trigonal ordered Hg0.25Zn0.75S [P3m1] ((0001) in-plane biaxial strain of -2%) was studied in DFT-PBEsol, where its softest optical mode frequency at q = 0 (negative if unstable) equals 28.64 1/cm.
rock-salt CdTe [Fm-3m] (-1.5% biaxial strain in the (110) plane) was studied in DFT (r2SCAN), where its volume per atom equals 27.7 Å^3/atom. Experimentally, unstrained CdTe (F-43m) has a volume of 34.01 Å³/atom (diffraction).
Within DFT (r2SCAN), ZrTaSi [I4/mmm] is found to have a volume per atom of 18.2 Å^3/atom.
cubic TiRu7 [Fm-3m] was studied in rSCAN, where its average DOS within approximately ±0.2 eV of the Fermi level equals 1.065 states/eV per atom.
Within BEEF-vdW, Hf2NbFe4Ge4 [Immm] (no spin) is found to have an average DOS within approximately ±0.4 eV of the Fermi level of 0.967 states/eV per atom.
rhombohedral Ag3Ru4 [R-3m] ((0001) in-plane biaxial strain of -1%) was studied in DFT-PBEsol, where its average DOS within approximately ±0.2 eV of the Fermi level equals 0.979 states/eV per atom, its energy difference ΔE with respect to the unstrained lattice equals 4.571 meV/atom and its half-trace of the in-plane stress tensor (compression negative) equals -5.112 GPa.
monoclinic MgZrFeGe2 [C2/m] was studied in MACE-MPA-0 (machine-learned potential), where its Voigt–Reuss–Hill shear modulus equals 44.97 GPa, its Young's modulus (Voigt–Reuss–Hill average) equals 118.4 GPa, its Voigt-Reuss-Hill Poisson ratio ν_VRH equals 0.316, its polycrystalline longitudinal sound velocity equals 5.184 km s⁻¹, its polycrystalline transverse sound velocity equals 2.688 km s⁻¹ and its elastic Debye temperature θ_D equals 349.1 K.
monoclinic strontium orthovanadate (Sr3V2O8) [C2] ((001) in-plane biaxial strain of +1.6%) was studied in HSE06+BSE, where its E_b^exc of the direct-exciton ground state equals 1.965 eV, its lowest bright exciton energy equals 3.821 eV and its refractive index at 589 nm including excitonic effects equals 1.990.
Within B3PW91, 4H-zinc sulfide is found to have a theoretical minimum direct band gap of 3.580 eV. When ZnS (P63mc) is measured, the band gap is 3.85 eV (4H).
orthorhombic Ba2SrCaP2O [Cmcm] was studied in MS-PBEl, where its formation enthalpy equals -1.65 eV per atom.
Within BEEF-vdW, trigonal HgCd5S4Te2 [P3m1] is found to have a softest optical mode frequency at q = 0 (negative if unstable) of 16.16 1/cm.
Within DFT (LDA), orthorhombic WMoIrCu [Pmm2] (at p = 10 GPa) is found to have an average DOS within approximately ±0.2 eV of the Fermi level of 0.661 states/eV per atom and a mean carrier speed at the Fermi energy of 4.182 10⁵ m/s.